{"compound": "Sc4Sb2AsP", "space_group": "P-3m1", "method": "LDA", "V/N [Å³ per atom]": 21}
{"compound": "Hf3Ru4Zn", "space_group": "R-3m", "system": "+1% biaxial strain in the (0001) plane", "method": "PBEsol", "V/N [Å³ per atom]": 16}
{"compound": "Na8SF6", "space_group": "R-3", "method": "r2SCAN", "V/N [Å³ per atom]": 15}
{"compound": "Y3SiC", "space_group": "Pm-3m", "method": "rSCAN", "V/N [Å³ per atom]": 22}
{"compound": "GeCrF6", "space_group": "R-3", "method": "PBEsol", "V/N [Å³ per atom]": 13}
{"compound": "zirconium monosulfide", "space_group": "P6_3mc", "method": "PBEsol", "V/N [Å³ per atom]": 21, "experiment": "ZrS (P4/nmm): volume 19.88 Å³/atom (diffraction)"}
{"compound": "Sc2W", "space_group": "I4/mmm", "method": "PET-MAD-S 1.6 (machine-learned potential)", "V/N [Å³ per atom]": 21}
{"compound": "Cd4GeSiO8", "space_group": "P2/m", "system": "+0.8% biaxial strain in the (010) plane", "method": "PET-MAD-S 1.6 (machine-learned potential)", "V/N [Å³ per atom]": 11}
{"compound": "Nb3MoC2N2", "space_group": "P3m1", "method": "SCAN", "V/N [Å³ per atom]": 11}
{"compound": "MnCo4Al2Cd", "space_group": "Pmmm", "method": "r2SCAN", "V/N [Å³ per atom]": 12}
{"compound": "VMo3SSe7", "space_group": "Pm", "method": "GFN1-xTB (tight binding)", "remark": "doubtful: it relaxed to a cell whose proportions differ from the given one's by over 8%", "V/N [Å³ per atom]": 19}
{"compound": "Fe2PtNi5", "space_group": "Cmmm", "system": "+1% biaxial strain in the (001) plane", "method": "EAM (force field)", "V/N [Å³ per atom]": 11}
{"compound": "SrAu2GaAl", "space_group": "I-4m2", "method": "MACE-MPA-0 (machine-learned potential)", "V/N [Å³ per atom]": 22}
{"compound": "La2IrO5", "space_group": "I4/m", "system": "+0.8% biaxial strain in the (100) plane", "method": "MACE-MPA-0 (machine-learned potential)", "V/N [Å³ per atom]": 15}
{"compound": "Nb2C", "space_group": "P-3m1", "system": "-1% biaxial strain in the (11-20) plane", "method": "HSEsol", "V/N [Å³ per atom]": 14}
{"compound": "Ba6MoWO12", "space_group": "R-3", "system": "+1% biaxial strain in the (10-10) plane", "method": "PBEsol", "V/N [Å³ per atom]": 18}
{"compound": "Ir7RhNi2", "space_group": "P3m1", "system": "-3% uniaxial strain along [0001]", "method": "r2SCAN", "V/N [Å³ per atom]": 13}
{"compound": "Ca2ZrO4", "space_group": "I4/mmm", "method": "vdW-DF", "V/N [Å³ per atom]": 15}
{"compound": "La6Sn3O2", "space_group": "I4/mmm", "system": "+1.6% biaxial strain in the (001) plane", "method": "r2SCAN", "V/N [Å³ per atom]": 30}
{"compound": "Ir3PdCu2", "space_group": "P4mm", "method": "SevenNet-l3i5 (machine-learned potential)", "V/N [Å³ per atom]": 14}
{"compound": "Ag4HgGe2S7", "space_group": "Cc", "method": "MACE-MPA-0+D3(BJ) (machine-learned potential)", "V/N [Å³ per atom]": 22, "experiment": "volume 22.32 Å³/atom (diffraction)"}
{"compound": "C18H12N4", "space_group": "P-1", "system": "+3% biaxial strain in the (001) plane", "method": "rVV10", "V/N [Å³ per atom]": 11, "experiment": "unstrained C18H12N4 (P-1): volume 11.19 Å³/atom (295 K, diffraction)"}
{"compound": "UGeSe", "space_group": "I4/mmm", "system": "+0.5% uniaxial strain along [001]", "method": "PBEsol", "V/N [Å³ per atom]": 20, "experiment": "unstrained UGeSe (I4/mmm): volume 21.87 Å³/atom (diffraction)"}
{"compound": "CuAu-ordered copper thiogallate", "method": "r2SCAN+rVV10", "V/N [Å³ per atom]": 18, "experiment": "CuGaS2 (I-42d): volume 18.72 Å³/atom (diffraction)"}